DFT results

As2S2Te (R3m) by vdW-DF2 -> me* 0.17 m₀
CaGeS4Tl2 (I-42m) by r²SCAN+SOC -> V/N 26 Å³ per atom
intermetallic TaRuFe4 (F-43m) by MACE-MPA-0 (machine-learned potential) -> formation enthalpy -0.1 eV/atom
YCuGe (yttrium copper germanide) (P63mc), fixed YAuGe cell by DFT (r2SCAN) -> calculated bandgap 0.0 eV
intermetallic La4Pt4MgCd (C2/m) by hybrid DFT (HSE06) -> formation enthalpy -1.0 eV/atom
TlInS (Cmcm), -0.8% biaxial strain in the (001) plane by DFT-PBEsol -> DOS within ~0.2 eV of EF 0.200 states/eV per atom, energy difference ΔE with respect to the unstrained lattice 0.915 meV/atom, half-trace of the in-plane stress tensor (compression negative) -0.705 GPa
KSnSb (potassium tin antimonide) (R3m) by LDA (VWN) (remark: doubtful: the gap is so narrow that the bands may be inverted) -> reciprocal of the direction-averaged inverse hole effective mass 0.242 m₀
wurtzite beryllium oxide (P63mc), uniaxial [11-20] strain of -1% by DFT (r2SCAN) -> V/N 7 Å³ per atom [experiment: unstrained BeO (P63mc): volume = 6.90 Å³/atom (diffraction)]
chromium diarsenide (C2/m), uniaxial [001] strain of +3% by DFT (r2SCAN) (remark: without LO-TO splitting) -> maximum zone-center phonon frequency (no LO-TO splitting) 353 1/cm
intermetallic Ta4Mo (R-3m) by EAM (force field) -> B0 203 GPa
PdAgC2 (P63/mmc), on the lattice of PdAgO2 by DFT-PBEsol -> DOS within ~0.2 eV of EF 0.864 states/eV per atom
CdS7SeZn7 (P3m1) by DFT-PBEsol -> frequency of the lowest Γ-point optical mode (negative values denote imaginary frequencies) 26.40 1/cm
YLaAl2Si2 (yttrium lanthanum aluminum silicide) (P-3m1) by DFT (r2SCAN) -> calculated density 4.319 g/cm3, average nearest-neighbour interatomic distance 2.675 Å, cell parameter a 4.189 Å, unit-cell parameter c 8.550 Å, average Y-site bond length (12 nearest neighbors) 3.156 Å
Mg3Sc2O6 (magnesium scandium oxide) (R3m) by DFT (LDA) -> me* 0.78 m₀
NbGe (niobium germanide) (P63/mmc) by DFT (LDA) -> V/N 17 Å³ per atom
TiSb2O6F2 (P-3) by MS1 -> calculated smallest valence-to-conduction band gap at the same k-point 3.380 eV
calcium metaplumbate (C2/m) by DFT-PBEsol -> reciprocal of the direction-averaged inverse hole effective mass 2.315 m₀, VRH shear modulus G 26.25 GPa, Young's modulus (Voigt–Reuss–Hill average) 72.16 GPa, Poisson's ratio (Voigt–Reuss–Hill average) 0.375, speed of sound (longitudinal, polycrystalline) 4.502 km/s
BaPd2P4 (barium palladium phosphide) (I4/mmm) by LAK -> DOS within ~0.2 eV of EF 0.266 states/eV per atom
BKMgN2 (I-4m2) by BLYP -> frequency of the lowest Γ-point optical mode (negative values denote imaginary frequencies) -200.9 1/cm
Ca2Cu4SeTe3 (Cm), at 6 GPa by DFT (r2SCAN) -> V/N 21 Å³ per atom
intermetallic Nb11Os (Immm), at 6 GPa by HISS -> calculated bandgap 0.0 eV
Hg2SSe4TeZn4 (C2), +3.6% [100]/[010] shear strain by Stillinger-Weber (force field) (remark: without LO-TO splitting) -> maximum zone-center phonon frequency (no LO-TO splitting) 410 1/cm
CdGaBiTe2Se2 (C2) by hybrid DFT (HSE06) -> calculated bandgap 0.0 eV
As2Ga6PSb3 (P3m1) by PET-MAD-S 1.6 (machine-learned potential) (remark: without LO-TO splitting) -> maximum zone-center phonon frequency (no LO-TO splitting) 353 1/cm
beta-As2BaZn2 (I4/mmm) by SevenNet-l3i5 (machine-learned potential) -> formation enthalpy -0.7 eV/atom
AgBr3Cl3Na2Tl (P1) by hybrid DFT (HSE06) (remark: doubtful: the cell may not be fully relaxed) -> calculated smallest valence-to-conduction band gap at the same k-point 1.525 eV
Cs2KRbTe2 (cesium potassium rubidium telluride) (P-4m2) by r²SCAN+rVV10 -> me* 0.32 m₀
Ca2AgAlS4 (calcium silver aluminum sulfide) (I-42m) by DFT (r2SCAN) -> calculated density 2.745 g/cm3, average nearest-neighbour interatomic distance 2.421 Å, cell parameter a 6.018 Å, unit-cell parameter c 11.47 Å, average bond length from Ca to its 4 closest atoms 2.691 Å
Al3As3InP (Pmm2), -3% uniaxial deformation along [010], cell otherwise fixed by DFT-PBEsol -> frequency of the lowest Γ-point optical mode (negative values denote imaginary frequencies) 51.69 1/cm
Gd3ScO (gadolinium scandium oxide) (Pm-3m), at 1.5 GPa by AM05+U (remark: not the ground state) -> net magnetization 4.4 Bohr magnetons per atom
Mg2Hg2Zn3Te7 (magnesium mercury zinc telluride) (R3m) by r²SCAN+rVV10 -> me* 0.08 m₀
NbRu3RhAl3 (Amm2) by DFT (r2SCAN) -> electrical resistivity at 300 K 13 μΩ cm